KCuO [Cmcm]
functional: r2SCAN meta-GGA
volume per atom: 21.2 Å³ per atom
experimental value: KCuO (I-4m2): volume = 19.82 Å³/atom (diffraction)

Ca2SnPBr5 [P3m1]
functional: r²SCAN+rVV10
formation enthalpy: -1.61 eV/atom